## zinc-blende GaAs
PBEsol, at 300 K with vibrations results
vibrationally corrected PBEsol equilibrium volume at room temperature: 22.81 Å3/atom
lab value: volume 22.59 Å³/atom (diffraction)